DFT results

ordered Ge0.25Si0.75 in Cm, -3% (001) biaxial strain, out-of-plane dimension fixed
functional: HSE06@PBE
calculated band gap: 0.81 eV

TiNbRu2 in Pmma, -2% biaxial strain in the (001) plane
functional: PET-OMAD-S (machine-learned potential)
E(ε) − E(0): 10.51 meV per atom
half-trace of the in-plane stress tensor (compression negative): -5.623 GPa

Co4HfZrSi4 in C2/m, uniaxially strained by +3% along [100], zero transverse strain
functional: DFT-PBEsol
mean distance to the closest neighbouring atom: 2.355 angstrom
min. Co–1NN distance: 2.225 angstrom
distance from Co to its farthest first-shell neighbor: 2.251 angstrom

AlB7N8 in P-6m2, pressure: 3 GPa
functional: PET-OMat-S+D3(BJ) (machine-learned potential)
volume: 9.2 Å³/atom

scandium orthotantalate in Cmmm
functional: DFT-PBEsol
volume: 11.8 Å³/atom

magnesium germanium nitride in R3m
functional: GW (G₀W₀@PBE)
calculated band gap: 1.08 eV
experimental value: MgGeN2 (Pna21): band gap 4.28 eV (film, optical transmittance)

Pb3Sc2O5F2 in I4/mmm
functional: SevenNet-l3i5 (machine-learned potential)
volume: 15.6 Å³/atom

rock-salt InN in Fm-3m, on the lattice of ZrN
functional: DFT-r2SCAN
calculated lowest direct band-gap energy E_dir: 1.748 eV
experimental value: unstrained InN (P63mc): band gap 0.7 eV (approximate)

ordered W0.5Mo0.5S2, two-dimensional structure, +1% uniaxial strain along the shortest lattice vector
functional: AM05
ionization energy: 5.77 eV

Cu3Au-type TiPt3
functional: DFT-PBEsol
volume: 14.8 Å³/atom
experimental value: volume 14.80 Å³/atom (diffraction)

Janus SnSSe in P3m1, +0.75% biaxial strain in the (0001) plane
functional: PBE+D3(BJ)
strain perpendicular to the (0001) plane: -0.788 %

Ga5AlN6 in Cm, pressure: 2.5 GPa
functional: HSE06@PBE
calculated band gap: 3.41 eV